DFT results

Within r²SCAN, Bi substituting for Si in Li2CdSiO4 [Pmn21] (1 in 4) is found to have a cell spin magnetic moment of 0.999 μB and a largest on-site spin moment of 0.227 μB.
Within HSE06+D3(BJ), the As_Se defect (site 2 of 3) in V2Sn2S5Se3 [Pm, No. 6] (1 in 6) is found to have a cell spin magnetic moment of 5.1 μB and a largest on-site spin moment of 1.496 μB.
Within r2SCAN+D3(BJ)-ATM, the Zn_Al defect (6-fold site) in Bi2Al4O9 [Pbam, No. 55] (1 in 8) is found to have a substitutional energy of 6.42 eV.
A (100) slab of Ti5PtZn2 [I4/mmm, No. 139] (9.5 Å film) was studied in GGA-PBEsol, where its electron work function equals 4.10 eV.
Within GGA-PBEsol, the Sc_Hf defect in ordered Hf1.5Zr0.5C [R-3m, No. 166] (1 in 12) is found to have a substitutional energy of 0.27 eV.
Within GGA-PBEsol, the (010) surface of TaMn2B4 [Immm] (6.2 Å film) is found to have a magnetization M of 0.51 μB per atom.
Within r2SCAN+D3(BJ), TaPdNiTe3 [P2_1/m, No. 11] is found to have an E_f of -0.41 eV per atom.
Within HSE, a (100) slab of TbRh2Ge2 [I4/mmm, No. 139] (6.1 Å film) is found to have an electron work function of 4.07 eV.
wolframite-type NiMoO4 [P2/c, No. 13] was studied in r2SCAN50, where its largest on-site spin moment equals 1.803 μB. Measurements on NiMoO4 (C2/m) find an ordered moment of 1.45 μB (for Ni, 1.5 K, neutron powder diffraction).
Within HISS, a (100) slab of Zr2PtGa2 [P4/mbm, No. 127] (16.2 Å film) (remark: doubtful: it includes the strain energy of another functional's geometry) is found to have a surface energy σ of 2.23 J/m^2.
The (10-10) surface of MgCd2Se3 [P-3m1] (10.3 Å film) was studied in GGA-PBEsol, where its ionization potential (IP) equals 4.98 eV.
The (110) surface of VMnRuCo [F-43m] (4.1 Å film) was studied in PBEsol+DMFT, where its highest long-lived on-site d-electron moment in the paramagnetic (PM) phase equals 3.844 μB and its maximum short-time (τ = 0) d-shell moment equals 3.950 μB.
A (010) slab of GaAlAsSb [Pmm2, No. 25] (14.6 Å film) was studied in WC, where its ionization potential (IP) equals 4.61 eV.
Within N12, Co4Hf2SiGe3 [Amm2, No. 38] is found to have a mean atomic volume of 13.6 Å^3/atom.
clinopyroxene MgGeO3 [C2/c] was studied in GW (G0W0 from PBEsol), where its calculated largest gap near EF equals 5.086 eV and its calculated energy gap between occupied and unoccupied states equals 5.086 eV. Experimentally, MgGeO3 (Pbca) has an optical gap of 5.68 eV (polycrystal, 295 K, diffuse reflectance).
Sc2Bi2Se4TeS [C2/m, No. 12] was studied in rev-vdW-DF2, where its mean atomic volume equals 27.1 Å^3/atom.